We ran PBE+D3(BJ) on rocksalt CsH and found that its theoretical Eg is 2.29 eV. In experiments on CsH (Fm-3m), the band gap is 4.4 eV (at zero pressure).
We ran MACE-MPA-0 (machine-learned potential) on AlN (F-43m) (+1.6% uniaxial strain along [111]) and found that its volume per atom is 10.8 Å^3/atom. In experiments on unstrained AlN (P63mc), the volume is 10.43 Å³/atom (diffraction).
We ran DFT (PBE) on Ba3ZrTi2O9 (Pmm2) (+3.38% shear strain between [100] and [010]) (remark: doubtful) and found that its mh* (harmonic average over directions) is 1.370 m₀.
We ran MACE-MPA-0 (machine-learned potential) on rhombohedral Fe2S3O12 (-2% biaxial strain in the (0001) plane) and found that its energy difference ΔE with respect to the unstrained lattice is 2.460 meV/atom and its average in-plane normal stress (+ tensile, − compressive) is -1.434 GPa.
When a sheet of PbSe (-1% uniaxial strain in its plane, at right angles to a shortest lattice vector) is calculated with hybrid DFT (HSE06), the electron affinity is 3.04 eV.
When Pt10Zn3Sn3 (Amm2, No. 38) is calculated with DFT (PBEsol), the lattice parameter a is 8.074 Å, the length of lattice vector b is 7.683 Å, the c is 8.081 Å, the crystallographic density Dx is 16.58 g/cm3, the avg. NN distance rNN is 2.681 Å and the minimum first-shell distance around Zn is 2.635 Å.
We ran rVV10 on Sn2S2SeTe (P3m1, No. 156) and found that its frequency of the lowest Γ-point optical mode (negative values denote imaginary frequencies) is -174.0 1/cm.
We ran DFT (PBEsol) on Li4AuCuSb2 (R3m, No. 160) and found that its theoretical Eg is 0.00 eV.
When HfTi3 (Imm2, No. 44) (-1.2% uniaxial strain along [100]) is calculated with DFT (PBEsol), the lattice parameter a is 2.955 Å, the length of lattice vector b is 9.420 Å, the c is 5.155 Å, the crystallographic density Dx is 7.455 g/cm3, the avg. NN distance rNN is 2.891 Å and the minimum first-shell distance around Ti is 2.887 Å.
We ran DFT (PBEsol) on L21 CrCo2Al (+1.6% biaxial strain in the (001) plane) and found that its total magnetic moment per atom is 0.75 Bohr magnetons per atom. Experiment gives unstrained CrCo2Al (Fm-3m) a saturation moment per atom of 0.325 μB (approximate value, sample possibly site-disordered).
When ZrRuSiN (R3m, No. 160) is calculated with DFT-LDA, the average DOS within approximately ±0.2 eV of the Fermi level is 0.797 states/eV per atom and the average vF is 2.217 10⁵ m/s.
When HgMgSeTe (R3m, No. 160) is calculated with DFT (PBE), the Hill shear modulus is 12.28 GPa, the Young's modulus (Voigt–Reuss–Hill average) is 33.13 GPa, the C11 is 61.13 GPa, the C12 is 29.29 GPa and the C13 is 23.66 GPa.
We ran PET-OMAD-S (machine-learned potential) on Nb4V2C3 (C2/m, No. 12) and found that its volume per atom is 12.8 Å^3/atom.
When SiGe (P-3m1, No. 164) (+3% biaxial strain in the (0001) plane) is calculated with DFT (PBE), the volume per atom is 23.2 Å^3/atom.
We ran PET-OMAD-S (machine-learned potential) on HfSi2N4 (P21/m, No. 11) and found that its formation energy from the elements is -1.28 eV per atom.
When B2 FeRh is calculated with WC, the ΘD (elastic) is 415.9 K.